DFT results

1. SrAu2SiSe4 (I222), (100) surface, 9.8 Å film: HISS calculated min. direct gap 2.773 eV
2. (10-11)-oriented As2S6Sn3 surface (No. 147), t_film = 4.4 Å: HSE06 calculated min. direct gap 1.391 eV
3. GaN4Sc3 (No. 12): mBEEF calculated min. direct gap 1.815 eV
4. KNa2P, film, in (110) orientation,, ca. 8 Å thick, in the ordered crystal's own setting, outermost Na sites occupied by Li: TASK calculated min. direct gap 1.966 eV
5. CsLiCu2Br4 (I222): PBEsol calculated min. direct gap 2.801 eV
6. (10-11)-oriented N2W surface (No. 181), t_film = 11.9 Å: HISS calculated min. direct gap 0.886 eV
7. SSeSi (No. 14), two-dimensional (2D) nanosheet, 3 layers thick: rVV10 calculated min. direct gap 2.655 eV
8. (110)-oriented HgO2Zn surface (No. 122), t_film = 5.3 Å: HSE06 calculated min. direct gap 2.907 eV
9. NaLuO2 (R-3m), (10-10) surface, 9.5 Å film: r²SCAN calculated min. direct gap 0.527 eV
10. SrZn2P2 (I4/mmm), (101) surface, 11.2 Å film: r2SCAN+D4 calculated min. direct gap 1.295 eV; vs experimental value: bulk SrZn2P2 (P-3m1): smallest direct gap 1.89 eV (powder, diffuse reflectance)
11. (110)-oriented Cs2H6NaSc surface (No. 225), t_film = 6.3 Å: N12-SX calculated min. direct gap 4.115 eV
12. (001)-oriented pyroxene-type BiGaO3 surface, t_film = 9.9 Å: HSE06 calculated min. direct gap 2.893 eV
13. (001)-oriented ClTl surface (No. 225), t_film = 19.0 Å: HSE06 calculated min. direct gap 3.700 eV; vs experimental value: bulk ClTl (Pm-3m): smallest direct gap 3.42 eV
14. (100)-oriented Cd3S2Te3Zn2 surface (No. 44), t_film = 8.6 Å: HSE06 calculated min. direct gap 1.971 eV
15. (100)-oriented In4S3Se3 surface (No. 5), t_film = 14.7 Å: HSEsol calculated min. direct gap 1.100 eV
16. Na2Li2PbSb2, (10-11) film, about 8 Å thick (on the ordered crystal's own axes), with In for the outermost Li: HSEsol calculated min. direct gap 1.100 eV
17. (110)-oriented N2NaTa surface (No. 122), t_film = 11.3 Å: HSE06 calculated min. direct gap 2.115 eV
18. Bi2SbGaTe6 (Pm), sheet, 1 layer: HSEsol calculated min. direct gap 0.968 eV
19. (001)-oriented CuS2Y surface (No. 19), t_film = 18.5 Å: HSE06 calculated min. direct gap 2.110 eV
20. HfO2 (No. 29): LDA calculated min. direct gap 4.393 eV; vs experimental value: HfO2 (phase not stated): smallest direct gap 5.9 eV
21. (11-20)-oriented AsGa2In2N3 surface (No. 160), t_film = 7.1 Å: HSE06 calculated min. direct gap 1.001 eV
22. O2Pb (No. 87): HSE06 calculated min. direct gap 1.503 eV
23. (11-20)-oriented GaIn3P2Sb2 surface (No. 160), t_film = 10.8 Å: r²SCAN calculated min. direct gap 1.121 eV
24. (010)-oriented Cs2S4SrZn2 surface (No. 12), t_film = 8.1 Å: HISS calculated min. direct gap 2.900 eV